ZrIBr (R3m) by r2SCAN+D4 -> formation enthalpy -1.24 eV/atom
LaZn2 (Imma) by r²SCAN -> formation enthalpy -0.40 eV/atom [measured: formation enthalpy = -101 kJ/mol (give or take 0.061, at 298 K, by solution calorimetry in tin)]
CrMoTi2 (C2/m) by r²SCAN -> net magnetic moment μ 0.00 μB per atom
Ni9Ti2Si(0001) surface (R-3m), NSP calculation by r²SCAN -> surface formation energy 2.09 J m-2
FeSbO4 (P-421m) by r2SCAN+U -> net magnetic moment μ 0.00 μB per atom
IrI2Br2 (P-1) by r2SCAN+rVV10 -> computed band gap 0.69 eV
Sn2O4Se (P21/c) by r2SCAN+rVV10 -> theoretical density 6.64 g/cm^3, signed distance to the hull of all other phases (positive above) 91 meV per atom, cohesive energy per atom 4.59 eV/atom
TiPbO2 (Pca21) by r2SCAN+U+rVV10 -> net magnetic moment μ 0.00 μB per atom